Q: What does r²SCAN+rVV10 give for rhombohedral InS4ScTl2 (No. 166)?
A: The formation energy is -1.16 eV per atom.

Q: What does r2SCAN meta-GGA give for monoclinic Co2Ge5Li3Ni3ScTi4 (No. 5)?
A: The bulk modulus is 142 GPa.

Task: estimate the r2SCAN meta-GGA result for CoNiSiP (Pmc21).
Answer: formation energy -0.47 eV per atom

Q: What does r2SCAN meta-GGA give for monoclinic Ag3CuMg4Sb4 (No. 9)?
A: The net magnetic moment is 0.00 μB per atom.

Q: What does AMSET (on r²SCAN's bands) give for BaSrO2 (R-3m) (wavelength: 248, thickness: 2000, diameter: 80, bias: 5, gap: HSE06, bands: semilocal)?
A: The mobility of electrons in the photodiode is 31.3 cm²/(V s) and the mobility of holes in the photodiode is 4.2 cm²/(V s).

Q: What does HSEsol give for orthorhombic BaS4SbY (No. 62)?
A: The volume is 25.4 Å³ per atom.

Q: What does r2SCAN meta-GGA give for ThRuH2 (P-6m2)?
A: The theoretical band gap is 0.00 eV.

Q: What does r²SCAN+U give for rhombohedral F6MgMn2 (No. 146)?
A: The largest atomic moment is 4.27 μB, the magnetisation is 0.00 T and the lead of parallel spins over the best other order is -16 meV per magnetic atom.

Q: What does HSE06 with spin-orbit coupling where it matters, averaged at 300 K, over all directions give for Be3P2 (Ibam)?
A: The mean hole mass in HSE06 is 0.27 mₑ.

Task: estimate the r2SCAN meta-GGA result for cubic Cu3Lu4Sn4Zn (No. 215).
Answer: density 9.20 g/cm³, energy above competing phases 28 meV/atom, cohesive energy 4.20 eV/atom and states at Fermi level 0.19 per eV per atom

Q: What does r²SCAN, for the best-conducting or the mean polarisation give for Ti5Ge2N8 (R-3m) (remark: above a zero of ε1 at 1.23 eV that is too damped to count)?
A: The energy of the lowest plasmon for the best-conducting or the mean polarisation is 14.84 eV.

As measured, ZrSiSe (P4/nmm) has a volume of 18.30 Å³/atom (diffraction).
Q: What does r2SCAN meta-GGA give for ZrSiSe (P4/nmm)?
A: The volume is 18.7 Å³ per atom.

Q: What does r²SCAN+rVV10 give for cubic PdSSn (No. 198) (temperature: 300)?
A: The lattice thermal conductivity along c at 300 K by the Boltzmann equation in r2SCAN is 14.29 W/(m K).

Q: What does r2SCAN meta-GGA give for orthorhombic O4RuTi (No. 65)?
A: The distance of the first peak above the first inflection is 1.4 eV.

Task: estimate the r²SCAN+rVV10 result for rhombohedral La2O8Si2Sr (No. 166).
Answer: theoretical band gap 4.47 eV

Task: estimate the Boltzmann equation in PET-OMat, on a structure that the potential relaxed and DFT didn't result for tetragonal O3PbV (No. 99) (temperature: 300).
Answer: share of the lattice thermal conductivity that is tunnelling between modes at 300 K by the Boltzmann equation in a learned potential 3.43 %, share of the heat-carrying phonons' scattering that is by four-phonon collisions at 300 K by the Boltzmann equation in a learned potential 12.9 %, free path beyond which half of the heat is carried at 300 K by the Boltzmann equation in a learned potential 40.2 nm, lattice thermal conductivity along a at 300 K by the Boltzmann equation in a learned potential 7.07 W/(m K), lattice thermal conductivity along b at 300 K by the Boltzmann equation in a learned potential 7.07 W/(m K) and lattice thermal conductivity along c at 300 K by the Boltzmann equation in a learned potential 3.83 W/(m K)

Q: What does HSE06 hybrid DFT give for orthorhombic Ge2LaMoN7Th (No. 35)?
A: The formation energy is -0.75 eV per atom.

Q: What does DFT (PBEsol) give for Heusler AlCu2Sc?
A: The density is 5.75 g/cm³, the energy above competing phases is -24 meV/atom and the states at Fermi level is 0.39 per eV per atom.

Q: What does anisotropic Eliashberg theory in r²SCAN give for tetragonal Nb5P3 (No. 140) (spin-orbit: if heavy)?
A: The superconducting temperature by anisotropic Eliashberg theory in r2SCAN, with any correction for spin-orbit coupling is 15.1 K.

Q: What does r2SCAN meta-GGA give for chalcopyrite-type zinc germanium phosphide (1 0 0)?
A: The surface energy is 0.98 J/m².

Task: estimate the HSE06 hybrid DFT result for monoclinic Al4Ba6O15Y2 (No. 13).
Answer: theoretical band gap 5.55 eV

Q: What does r²SCAN+rVV10 give for the (001) surface of Ti2Co2SnTe (P-4m2) (no spin) (remark: may be polar)?
A: The surface energy is 2.30 J/m².

Task: estimate the r2SCAN meta-GGA result for Ti3N (R-3c).
Answer: bulk modulus 167 GPa

Task: estimate the r²SCAN+rVV10 result for Cs2TlNd3Te6 (C2/m) (remark: 4f moments left out).
Answer: net magnetic moment 0.00 μB per atom